Calculated properties

TiNiSi-type CoMnSi, pH: 7; a Pourbaix diagram (r2SCAN, with tabulated energies of ions and oxides); Gibbs free energy relative to the stable Pourbaix phases at 1.23 V and pH 7: 5.07 eV per atom; dissolved plus gaseous atom fraction on an O- and H-free basis (pH = 7, E = 1.23 V): 33 %; volume of oxygen-bearing solid decomposition products relative to the original volume at 1.23 V and pH 7: 1.5
Sn$_3$CoGe$_8$Te$_{12}$ [P1]; r2SCAN+rVV10; density: 6.24 g/cc; ΔE vs. competing phases: 88 meV/atom; cohesive energy of the solid: 3.30 eV per atom; DOS(E$_F$): 0.24 per eV per atom
TiBi$_2$O$_5$ [Cmc2$_1$]; hybrid DFT (HSE06); computed energy gap: 3.88 eV
Na$_2$SnSe$_2$O$_8$ [R-3m]; DFT (r2SCAN); bulk elastic modulus: 52 GPa
SnGaZnSb$_3$ [C222$_1$]; r2SCAN+rVV10; magnetization M: 0.00 μB/atom
AlVMn$_2$ [Fm-3m]; DFT (r2SCAN); magnetization M: 1.05 μB/atom; vs expt.: net moment = 0.485 μB/atom (at 5 K, by magnetisation measurements)
delafossite CuAlO2 [R-3m]; DFT (r2SCAN); magnetization M: 0.00 μB/atom
Sc10Sn3Sb3 [P-62m]; r2SCAN+rVV10; atomic volume: 22.9 Å³ per atom
Sn$_2$Zn$_2$As$_3$P (110) [C2]; DFT (r2SCAN) (remark: may be polar); surface energy γ: 0.82 J/m2
InNaS$_2$ [R-3m]; hybrid DFT (HSE06); heat of formation: -1.00 eV per atom
NbAsTe [Immm], fluorine interstitial (F$_\text{i}$); DFT (r2SCAN) (remark: with the framework broken); F binding energy (one added atom): 1.37 eV
Ga$_2$SiS [I-42d], substitutional calcium on the gallium site (Ca$_\text{Ga}$); the study of a defect (r2SCAN, against HSE06's band edges); defect formation energy at mid-gap under the most favorable growth conditions: 3.34 eV
Bi$_9$LiSi$_6$O$_{26}$ (0001) [P3]; DFT (r2SCAN); surface energy γ: 0.69 J/m2
Nb$_8$Sr$_2$O$_{11}$ [I4/mmm]; DFT-PBEsol; heat of formation: -2.38 eV per atom
V$_6$O$_{13}$ [C2/m]; r2SCAN+U+rVV10; shear modulus: 75 GPa; E-modulus: 197 GPa
SrCuScTe3 [Cmcm]; DFT (r2SCAN); shear modulus: 19 GPa; E-modulus: 49 GPa
In$_7$NiSi$_4$F$_{24}$ [P-42m]; PBE0 (remark: the magnetic order is undecided); magnetization M: 0.03 μB/atom
MgIn2SnAs4 [I-42m], interstitial H; a hydrogen-like model (on r2SCAN+rVV10's band mass) (remark: a hydrogen-like estimate); min(E$_T$ − E$_V$, E$_C$ − E$_T$) for the deepest defect level: 0.01 eV; donor level below the CBM: 0.01 eV
Na3ScF6 [#146]; DD-r2SCANH; lowest direct band-to-band transition energy minus band gap in DD-r2SCANH: 0.00 eV
SiSeS [P2$_1$/c]; r2SCAN+rVV10; computed lowest direct bandgap: 3.09 eV
WK$_2$Se$_4$ (210) [Pnma]; r2SCAN+rVV10; surface energy γ: 0.25 J/m2
Ta$_2$BS [P6$_3$/mmc]; DFT-PBEsol; magnetization M: 0.00 μB/atom
Zn2TeS [I-42d]; r2SCAN+rVV10; atomic volume: 23.4 Å³ per atom
K$_4$TeO$_5$ [I4]; DFT (r2SCAN); heat of formation: -1.62 eV per atom
wolframite-type VInO$_4$ [P2/c]; r2SCAN+rVV10; magnetization M: 0.00 μB/atom
ZrCa$_6$O$_8$ [Fm-3m]; r2SCAN, Reuss's bound at 300 K; Reuss bulk modulus K$_R$ at 300 K (r2SCAN): 102.8 GPa
Cd$_4$HgSe$_5$ [R3m]; r2SCAN+rVV10; bulk elastic modulus: 54 GPa
Bi$_4$In$_4$Ba$_3$ [Immm]; HSE06 with spin-orbit coupling; computed energy gap: 0.00 eV
Ta$_7$RuZn$_8$O$_{28}$ [P1]; DFT (r2SCAN); density: 7.14 g/cc; ΔE vs. competing phases: 9 meV/atom; cohesive energy of the solid: 5.90 eV per atom
Ga$_2$TeS$_2$ [Cc]; DD-r2SCANH with spin-orbit coupling; lowest direct band-to-band transition energy minus band gap in DD-r2SCANH: 0.06 eV
Hf$_3$Mg (221) [Pm-3m]; DFT (r2SCAN); E$_{vac}$ − E$_F$: 3.79 eV
Al$_3$Ac [P6$_3$/mmc]; DFT (r2SCAN); bulk elastic modulus: 62 GPa